DFT results

According to HSE12s, In_{Au} (3-fold site) in trigonal Sr2Au6Ge3 [P31m, no. 157] (sublattice concentration 1/18) has a near-Fermi-level density of states (DOS, window half-width ≈ 0.4 eV) of 0.339 states/eV per atom.

At the PBEsol level, monoclinic SrLaCuSe3 [P21/m, no. 11] shows a formation energy per atom of -1.56 eV per atom.

At the r2SCAN level, Cd_{Ag} (11-fold site) in hexagonal YAg6Al4 [P-6m2, no. 187] (sublattice concentration 1/18) shows a lattice parameter a of 7.385 Å, a c-axis lattice parameter of 4.244 Å, an average nearest-neighbor distance at the 11-coordinate dopant site of 2.918 Å and a change in average atomic volume of 0.735 %.

At the HSE06 level, W substituting for Zr in Zr4Nb2C3N3 [C2/m] (1 in 12) (remark: doubtful: it includes the strain energy of another functional's geometry) shows a substitution energy of 3.38 eV.

At the BLYP level, hexagonal Ti2V2AlN3 [P63/mmc, no. 194] shows a near-Fermi-level density of states (DOS, window half-width ≈ 0.4 eV) of 0.548 states/eV per atom.

At the r2SCAN level, the (010) surface plane of orthorhombic VWMo2Si8 [Cmm2, no. 35] (3.9 Å thick) shows an E_vac − EF of 4.46 eV.

According to HISS, monoclinic LiMnF4 [P21/c, no. 14] has a calculated electronic band gap of 5.21 eV.

At the r2SCAN level, monoclinic Ni2Cu [C2/c, no. 15] shows a volume of 10.8 Å^3/atom.

According to PBEsol, a (001) slab of RuIr3Co (approximately 10 Å thick, indexed in the ordered unit cell, with Rh on the outermost Ir sites) has a mean NN distance of 2.565 Å, a z_max − z_min of the atomic positions of 8.109 Å and a substituent–host NN distance in the slab of 2.598 Å.

According to rev-vdW-DF2, a two-dimensional crystal of monoclinic Zr2TaSnSe8 [Pm, no. 6] (1 layer thick) has a near-Fermi-level density of states (DOS, window half-width ≈ 0.2 eV) of 0.264 states/eV per atom.

According to PBEsol, the (110) surface plane of orthorhombic SnPtS2Te2 [Imm2, no. 44] (10.8 Å thick) has an IP of 4.99 eV.

At the PBEsol level, HfCu8In3 [P1] shows a near-Fermi-level density of states (DOS, window half-width ≈ 0.4 eV) of 0.278 states/eV per atom.

At the rigid-ion Morse (force field) level, monoclinic BaSr3Sn2O8 [Cm, no. 8] (remark: doubtful) shows an aggregate shear-wave velocity VS of 3.028 km/s and a Debye temperature from elastic constants of 404.1 K.

At the HISS level, the (11-20) surface of Co3Cu [R-3m] (7.4 Å film) (remark: doubtful: the cells may be in different spin or electronic states, so their differences needn't come from the stated change) shows an E_vac − EF of 4.32 eV.

According to r2SCAN, Y substituting for Sc in ScTiCo2 [P4/mmm] (1 in 8) (remark: doubtful) has a near-Fermi-level density of states (DOS, window half-width ≈ 0.4 eV) of 0.408 states/eV per atom, a spin polarization around the Fermi energy of 55.02 %, a total spin moment per cell of 9.094 μ_B and a largest local magnetic moment (spin contribution) of 1.262 μ_B.

At the HSE06 level, the (010) surface plane of monoclinic In4GaPSb4 [Cm, no. 8] (8.9 Å thick) shows an E_vac − E_CBM of 3.64 eV.

According to r2SCAN, neutral Va_{Ni} (site 1 of 5) in monoclinic Ni7Sn8 [P2/m, no. 10] (simulation box of 30 atoms) has a mean outward displacement of first-shell atoms from the defect site of -0.055 Å and a maximum host-atom displacement of 0.142 Å.

At the MACE-MPA-0 (machine-learned potential) level, monoclinic Al3InAsSb3 [Cm, no. 8] shows a formation energy per atom of -0.20 eV per atom.

According to r2SCAN+D3(BJ), a two-dimensional crystal of Hf3TiS4Se4 has an IP of 6.05 eV.

At the r2SCAN+rVV10 level, Cd_{In} in trigonal InAl5P3Sb3 [P3m1, no. 156] (sublattice concentration 1/4) shows a substitution energy of 0.03 eV.

At the rMS-RPBEl level, neutral Va_{Pd} in cubic PdBiS [P213, no. 198] (pure-element reservoirs, 24-atom supercell) (remark: doubtful: it includes the strain energy of another functional's geometry) shows a defect formation enthalpy ΔHf of 1.00 eV.

At the LDA level, orthorhombic Pd2Pt2SiGe [Imma, no. 74] (remark: doubtful: it includes the strain energy of another functional's geometry) shows a formation energy per atom of -0.56 eV per atom.

According to r2SCAN+SOC, the (100) surface plane of tetragonal LaAu2GaSn [P4/nmm, no. 129] (4.5 Å thick) has an E_vac − EF of 3.67 eV.

At the LDA level, the (11-20) surface plane of rhombohedral Sn4GeTe5 [R-3m, no. 166] (6.6 Å thick) (remark: doubtful: it includes the strain energy of another functional's geometry) shows a surface energy per unit area of 0.53 J/m2.

At the r2SCAN level, neutral Ta_{W} in monoclinic Zr2TaWC4 [P2/m, no. 10] (pure-element reservoirs, 32-atom supercell) shows a defect formation enthalpy ΔHf of -1.69 eV.

At the rVV10 level, SnBr2 [P63/m] shows a calculated largest eigenvalue gap in the neighborhood of the Fermi level of 2.274 eV and a calculated occupied-unoccupied gap of 2.274 eV. Experiment gives SnBr2 (Pnma) a band gap of 3.4 eV (powder, 300 K, diffuse reflectance).

At the HSE06 level, Te substituting for S (next to 1 Hg and 3 Zn) in HgZnSSe [Cm] (1 in 9) shows a calculated largest eigenvalue gap in the neighborhood of the Fermi level of 0.750 eV and a calculated occupied-unoccupied gap of 0.750 eV.

According to HSE06, As substituting for S (site 2 of 3) in Mg2Cd3S3Te2 [Cm] (1 in 9) (remark: doubtful: it includes the strain energy of another functional's geometry) has a substitution energy of 2.26 eV.

According to r2SCAN, vanadium substituting for Ta in cubic TaPdCu4 [F-43m, no. 216] (sublattice concentration 1/4) has a lattice parameter a of 6.743 Å, an average nearest-neighbor distance at the 16-coordinate dopant site of 2.834 Å and a change in average atomic volume of -0.121 %.

At the mBEEF level, trigonal HgAsP [P3m1, no. 156] shows a near-Fermi-level density of states (DOS, window half-width ≈ 0.2 eV) of 0.083 states/eV per atom.

According to r2SCAN, neutral Mo_{Hf} (9-fold site) in orthorhombic Hf2TaMoSi2 [Pmc21, no. 26] (simulation box of 24 atoms) has a near-Fermi-level density of states (DOS, window half-width ≈ 0.4 eV) of 0.353 states/eV per atom.

At the rVV10 level, Sb_{Se} (site 1 of 3) in monoclinic Nb2W2S5Se3 [Pm, no. 6] (sublattice concentration 1/6) shows a near-Fermi-level density of states (DOS, window half-width ≈ 0.4 eV) of 0.539 states/eV per atom.